{"formula": "molybdenum chromium silicide MoCrSi2", "sg": "P21", "case": "-1.6% isotropic strain within the (001) plane", "xc": "MACE-MPA-0 (machine-learned potential)", "mean atomic volume [A^3/atom]": 13.6}
{"formula": "cadmium zinc oxide CdZn5O6", "sg": "Cm", "xc": "DFT (PBE)", "mean atomic volume [A^3/atom]": 13.0}
{"formula": "Au-Ag-Sn compound Au2AgSn", "sg": "P-6m2", "case": "-1% isotropic strain within the (0001) plane", "xc": "DFT (LDA)", "mean atomic volume [A^3/atom]": 20.5}
{"formula": "Al2NP", "sg": "R3m", "xc": "DFT (PBE)", "mean atomic volume [A^3/atom]": 15.3}
{"formula": "Ge2Sb4Se3Te5", "sg": "R3m", "case": "+1.5% isotropic strain within the (0001) plane", "xc": "rev-vdW-DF2", "mean atomic volume [A^3/atom]": 29.5}
{"formula": "magnesium zinc oxide Mg3ZnO4", "sg": "Pmmm", "xc": "DFT (PBEsol)", "mean atomic volume [A^3/atom]": 9.4}
{"formula": "Mn2Co3Ni3", "sg": "P-4m2", "xc": "PET-OMat-S (machine-learned potential)", "mean atomic volume [A^3/atom]": 11.1}
{"formula": "calcium fluoride", "sg": "Pmc21", "xc": "DFT (r2SCAN)", "mean atomic volume [A^3/atom]": 14.2, "observed": "CaF2 (Fm-3m): volume 13.59 Å³/atom (diffraction)"}
{"formula": "BaSrHf2O6", "sg": "P4/mmm", "xc": "DFT (PBEsol)", "mean atomic volume [A^3/atom]": 14.0}
{"formula": "Fe-Co-Ni compound FeCoNi2", "sg": "Pmm2", "case": "-2% isotropic strain within the (001) plane", "xc": "PET-OMat-S (machine-learned potential)", "mean atomic volume [A^3/atom]": 10.8}
{"formula": "lanthanum indate", "sg": "R-3c", "case": "uniaxial strain ε = -2% along [0001]", "xc": "DFT (PBEsol)", "mean atomic volume [A^3/atom]": 13.8, "observed": "unstrained LaInO3 (Pnma): volume 13.97 Å³/atom (295 K, diffraction)"}
{"formula": "BaYbPBr", "sg": "R3m", "case": "uniaxial strain ε = -3.6% along [0001]", "xc": "DFT (PBE)", "mean atomic volume [A^3/atom]": 31.6}
{"formula": "AlN", "sg": "P63/mmc", "xc": "DFT (LDA)", "mean atomic volume [A^3/atom]": 14.6, "observed": "AlN (P63mc): volume 10.43 Å³/atom (diffraction)"}
{"formula": "nickel disilicide", "sg": "Fm-3m", "xc": "DFT (PBE)", "mean atomic volume [A^3/atom]": 13.4, "observed": "volume 13.17 Å³/atom (diffraction)"}
{"formula": "VGeAl", "sg": "Fdd2", "xc": "AM05", "mean atomic volume [A^3/atom]": 14.3}
{"formula": "Ta-Nb-Ru compound TaNbRu2", "sg": "P4mm", "xc": "DFT (r2SCAN)", "mean atomic volume [A^3/atom]": 15.9}
{"formula": "SnSi5C6", "sg": "P3m1", "case": "at 6 GPa", "xc": "DFT (PBEsol)", "mean atomic volume [A^3/atom]": 10.9}
{"formula": "Zr2CSn MAX phase", "sg": "P63/mmc", "xc": "PET-MAD-S 1.6 (machine-learned potential)", "mean atomic volume [A^3/atom]": 18.2}
{"formula": "tantalum platinum silicide Ta5Pt3Si8", "sg": "Pm", "case": "+1.5% isotropic strain within the (001) plane", "xc": "DFT (PBEsol)", "mean atomic volume [A^3/atom]": 15.1}
{"formula": "ScPb2SbO6", "sg": "Imm2", "case": "-1.6% isotropic strain within the (100) plane", "xc": "DFT (PBE)", "mean atomic volume [A^3/atom]": 13.6}
{"formula": "RbCd4As3", "sg": "R-3m", "case": "+2% biaxial strain in the (0001) plane", "xc": "DFT (PBE)", "mean atomic volume [A^3/atom]": 29.0, "observed": "unstrained RbCd4As3 (R-3m): volume 26.70 Å³/atom (200 K, diffraction)"}
{"formula": "Fe-Co-Pt-Ni compound FeCoPtNi", "sg": "Pmmm", "xc": "DFT (PBEsol)", "mean atomic volume [A^3/atom]": 12.0}
{"formula": "PbZnS2", "sg": "R-3m", "case": "-3% biaxial strain in the (0001) plane", "xc": "rev-vdW-DF2", "mean atomic volume [A^3/atom]": 24.8}
{"formula": "Co-Cu-Al compound CoCuAl4", "sg": "P4/mmm", "case": "external pressure of 2.5 GPa", "xc": "PET-OMat-S (machine-learned potential)", "mean atomic volume [A^3/atom]": 15.2}